r2SCAN meta-GGA gives FePd4 [P4/mmm] a maximum on-site magnetic moment of 3.55 Bohr magnetons, a magnetization of 0.75 T, an absolute DOS spin polarization at EF of 59 % and an energy of the lowest non-ferromagnetic order relative to the ferromagnetic state of 7 meV per magnetic atom.
r2SCAN meta-GGA predicts that orthorhombic Ti3CuGa2 [Cmmm] has a volume of 15 Å³ per atom.
r2SCAN+rVV10 predicts that orthorhombic Na2CuSb [Cmcm] has a calculated lowest direct bandgap of 0.91 eV and a calculated E_gap with SO coupling of 0.61 eV.
r2SCAN, against HSE06's band edges predicts that a substitutional platinum impurity at the aluminum site (Pt_Al) in monoclinic Al4TiO8 [C2/m] has a position of the defect's donor level below E_CBM of 1.02 eV and a deepest defect level measured from the nearest band edge of 1.02 eV.
r2SCAN meta-GGA gives interstitial Al in V5SiC2 [I4/mcm] (remark: with one C atom pushed out of its site, with the framework broken) a binding energy of a single interstitial Al atom of -4.48 eV.
r2SCAN+rVV10 gives cubic ordered CdTe0.75S0.25 [P-43m] a volume of 32 Å³ per atom.
r2SCAN meta-GGA gives triclinic Zr7Ta8MoC16 [P-1] an E_f of -0.8 eV atom⁻¹.
the study of adsorption in HSE06+D4 (starting from r2SCAN+rVV10's structures) gives orthorhombic MgAl2SiN4 (110) [Pmn21] (slab: large) a CO adsorption energy (HSE06+D4) of -1.56 eV.
RPBE predicts that the (0001) surface of Ti3TaC2 [R-3m] has an adsorption energy of atomic hydrogen at the GGA-RPBE level of -1.23 eV.
r2SCAN meta-GGA gives rhombohedral Ni2PtSi4 [R-3m] a volume of 14 Å³ per atom.
r2SCAN meta-GGA gives cubic PaTiTc2 (211) [Fm-3m] a vacuum work function of 3.4 eV.
r2SCAN meta-GGA predicts that RhH2 [Fm-3m] has a volume of 7 Å³ per atom.
r2SCAN+U gives α-manganese(II) molybdate an O₂ evolution overvoltage of 0.86 V, a reaction free energy of the OH* → O* step of 2.09 eV, an OH adsorption free energy of 1.38 eV and an absolute deviation of the OH* → O* reaction free energy from 1.6 eV of 0.49 eV.
r2SCAN+rVV10 gives La3SbS6 [Cmc21] a volume of 27 Å³ per atom.
r2SCAN meta-GGA gives hexagonal ScSnH [P-6m2] a net magnetic moment μ of 0.0 μB/atom.
r2SCAN meta-GGA predicts that tetragonal Gd2HgS4 [I-42d] has a volume of 25 Å³ per atom.
r2SCAN meta-GGA gives monoclinic Ca2PtIrO6 [C2/m] a volume of 11 Å³ per atom.
r2SCAN meta-GGA gives tetragonal MgAg2Au (114) [I4/mmm] a specific surface energy of 1.1 J m-2.
HSE06+D3 predicts that rhombohedral BiTe7S16 [R-3m] has a theoretical density of 4.79 g/cc and a formation energy ΔEcp relative to the most competing phases of 168 meV/atom.
r2SCAN meta-GGA gives hexagonal Er3CuAu2Al3 [P-62m] a bulk elastic modulus of 103 GPa.
a Pourbaix diagram (r2SCAN, with tabulated energies of ions and oxides) predicts that wolframite-type scandium orthotantalate [P2/c] (pH: 7) has an aqueous decomposition free energy ΔG_pbx at 1.23 V and pH 7 of 0.00 eV atom⁻¹, a fraction of atoms, not counting oxygen and hydrogen, that pass into solution or the gas phase at pH 7 and a potential of 1.23 V of 0.00 % and a volume of oxygen-bearing solid decomposition products relative to the original volume at 1.23 V and pH 7 of 0.0.
r2SCAN+D4 gives rhombohedral GeAs2Te4 (0001) [R3m] a specific surface energy of 0.1 J m-2.
r2SCAN+rVV10 predicts that orthorhombic K2ZnTe2 [Ibam] has an E_f of -1.0 eV atom⁻¹.
RPA, on RPBE's structures predicts that the (0001) surface of Ba2LaPd9 [R-3m] has a RPA adsorption energy of OH of -0.67 eV.
r2SCAN+rVV10 predicts that tetragonal Hf2Ag (211) [I4/mcm] has a vacuum work function of 4.2 eV.
r2SCAN+rVV10 predicts that cubic PtSnSe [P213] (element: Sn) has a range of ¹¹⁹Sn Mössbauer isomer shifts across sites of 0.00 mm/s and a ¹¹⁹Sn quadrupole splitting of 1.90 mm/s.
r2SCAN meta-GGA predicts that orthorhombic Ir11Zn6B5 (010) [Pmm2] has a specific surface energy of 1.9 J m-2.
RPBE predicts that monoclinic Bi4As3Te (001) [Pm] has a specific surface energy of 0.1 J m-2.
r2SCAN+rVV10 gives hexagonal CeBr2 [P63/mmc] a theoretical density of 5.05 g/cc, a formation energy ΔEcp relative to the most competing phases of 9 meV/atom and an atomization energy per atom of 4.41 eV atom⁻¹.
r2SCAN+U gives monoclinic Na2CeMnO4 [P2/m] a bulk elastic modulus of 87 GPa.
r2SCAN meta-GGA gives orthorhombic CaY2S4 [Pnma] a volume of 24 Å³ per atom.
r2SCAN meta-GGA predicts that the (110) surface of ZrCoNi [Imma] has a vacuum work function of 3.8 eV.